LaCuOS (P4/nmm) by DD-r2SCANH with spin-orbit coupling -> theoretical E_gap 3.1 eV; vs observed: band gap 3.14 eV (tetragonal layered LaCuOS-type, powder, optical absorption edge)